Calculated properties

the (100) tetragonal SnPb$_2$CGe$_2$ surface (I-4m2) (8.3 Å thick film) was studied in GGA-PBEsol, where its work function equals 4.41 eV.
the (110) cubic LiCrRu$_2$ surface (Fm-3m) (4.1 Å thick film) was studied in GGA-PBE (remark: doubtful), where its work function equals 4.21 eV.
Experimentally, TiO2 (P42/mnm) has a volume of 10.40 Å³/atom (diffraction). Within GGA-PBEsol, hexagonal TiO$_2$ (titanium(IV) oxide) (P6$_2$22) is found to have a volume of 19.7 Å³/atom.
Within r²SCAN, a neutral Ge-on-Si antisite (next to 2 C) in Si4C3Ge (Amm2) (32-atom cell) is found to have a largest shift of a host atom of 0.083 Å.
A (010)-oriented slab of CoCuSi$_2$ (thickness ≈ 11 Å, indices referred to the ordered cell) was studied in rev-vdW-DF2, where its density of states within about 0.2 eV of the Fermi level equals 0.500 states/eV per atom.
Within PET-OMAD-S (machine-learned potential), the (11-20) trigonal LiCuCl$_2$ surface (P3m1) (3.9 Å thick film) is found to have a surface energy of 0.16 J/m2.
the (100) monoclinic Ni$_2$Cu$_5$ surface (C2/m) (8.2 Å thick film) was studied in GGA-PBE, where its density of states within about 0.2 eV of the Fermi level equals 0.640 states/eV per atom.
Sb on the Ge site (site 2 of 3) in monoclinic ordered Ge$_{1.5}$Si$_{1.5}$N$_4$ (Pm) (1-in-6 replacement) was studied in GGA-PBE, where its lattice constant a equals 8.048 Å, its lattice constant b equals 3.041 Å, its lattice constant c equals 7.983 Å, its mean distance from the doped site to its 4 nearest neighbours equals 2.032 Å and its change in volume per atom equals 3.964 %.
Within GGA-PBEsol, the (110) tetragonal Fe$_2$CoNi surface (P4/mmm) (6.1 Å thick film) (remark: doubtful: the cell's symmetry or starting geometry may have kept it from a lower structure) is found to have a net moment of 2.00 μB/atom.
Within GGA-PBEsol, the (001) rocksalt yttrium monobismuthide surface (15.8 Å thick film) is found to have a work function of 4.05 eV.
Within GGA-PBE, neutral interstitial B in rhombohedral MoW$_2$N$_3$ (R32) (24-atom cell, μ$_i$ = μ$_i$(pure element)) is found to have a defect formation energy of 3.11 eV.
Experiment gives CdS (phase not stated) an ionisation energy of 6.7 eV (single crystal, (110) face, 1x1 surface). The (110) surface of zinc-blende CdS (F-43m) (12.5 Å film) was studied in DFT-LDA, where its ionization energy equals 6.17 eV.
Within GGA-PBEsol, Mg on the Si site (next to 4 Ge) in trigonal Ge$_3$Si$_2$C (P3m1) (1-in-8 replacement) is found to have a density of states within about 0.4 eV of the Fermi level of 0.207 states/eV per atom.
trigonal ordered ZnS$_{0.5}$Se$_{0.5}$ (P3m1) was studied in HSE, where its calculated widest gap near the Fermi level equals 2.777 eV and its calculated gap between filled and empty levels equals 2.777 eV.
tetragonal Nb$_8$Ni$_2$SnSi (P422) was studied in LAK (remark: doubtful: it includes the strain energy of another functional's geometry), where its energy of mixing from Nb4NiSi and Nb4NiSn in the P4/mcc structure equals 23.71 meV/atom.
Within PBE+D4, the (100) surface of In3P2As (I-4m2) (6.3 Å film) is found to have an ionization energy of 5.12 eV.
Within DFT-LDA, the (10-10) trigonal Ta$_2$NbC$_3$ surface (P-3m1) (8.2 Å thick film) is found to have a work function of 4.29 eV.
Within GGA-PBEsol, the (11-20) hexagonal W$_2$CSi surface (P-6m2) (10.4 Å thick film) is found to have a mean distance to the nearest neighbour of 2.216 Å, a distance between the film's outermost nuclei of 9.141 Å and a shortest distance between two atoms of 1.993 Å.
the (11-20) rhombohedral NiCu$_3$ surface (R-3m) (7.4 Å thick film) was studied in DFT-LDA, where its surface energy equals 2.40 J/m2.
Within GGA-PBE, trigonal Na$_2$BaMgN$_2$O$_8$ (P-3) is found to have a calculated band gap of 4.39 eV.
As measured, C (graphene) has a work function of 4.5 eV (monolayer, undoped). Within DFT-LDA, a 2D sheet of rhombohedral C (carbon) (R-3m) (1L) is found to have a work function of 4.49 eV.
A 2D sheet of monoclinic ZrSnS$_4$ (P2/m) (2-layer) was studied in optB86b-vdW, where its ionization energy equals 6.67 eV.
Within PET-MAD-S 1.6 (machine-learned potential), cubic RuRh$_3$Al$_4$ (Im-3m) is found to have a transverse speed of sound in a polycrystal of 3.770 km/s and an elastic Debye temperature of 525.9 K.
Experiment gives WS2 (R3m) an electron affinity of 3.62 eV (film, 1 layer, inverse photoemission with UPS). A 2D sheet of 2H-tungsten(IV) sulfide (5-layer) was studied in DFT-LDA, where its electron affinity equals 4.34 eV.
Within r²SCAN+D3(BJ), the (001) orthorhombic Au$_4$Ag surface (Immm) (7.4 Å thick film) (remark: doubtful: it includes the strain energy of another functional's geometry) is found to have a surface energy of 1.41 J/m2.
A neutral Ag antisite on the Ga site in chalcopyrite silver gallium disulfide (I-42d) (periodic cell with 32 atoms) was studied in RPBE (remark: doubtful: the moment doesn't fit the electron count, so bands are partly filled on this k-mesh), where its net spin moment of the cell equals 0.542 μB and its largest spin moment on one atom equals 0.056 μB.
Within r²SCAN, P on the As site in tetragonal NbAs (niobium monoarsenide) (I4$_1$md) (1-in-18 replacement) (remark: doubtful) is found to have a lattice constant c of 11.73 Å.
Within revPBE, orthorhombic ordered Hf$_{0.6}$Zr$_{0.4}$N (Immm) is found to have a density of states within about 0.4 eV of the Fermi level of 0.301 states/eV per atom.
the (11-20) rhombohedral sodium metaniobate surface (R3c) (5.4 Å thick film) was studied in GGA-PBE, where its electron affinity equals 2.13 eV.
Within GGA-PBE, a (111) film of Ni3Fe (about 8 Å thick, with Co for the outermost Ni) is found to have a net moment of 1.59 μB/atom.
The (010) surface of MoPAs (Cmc21) (5.8 Å film) was studied in MACE-MPA-0 (machine-learned potential), where its surface energy equals 0.76 J/m2.
Within PBEsol+D3(BJ), a sheet of MgAl2H8 (P-3m1) (1 layer) is found to have a calculated smallest direct gap of 4.740 eV.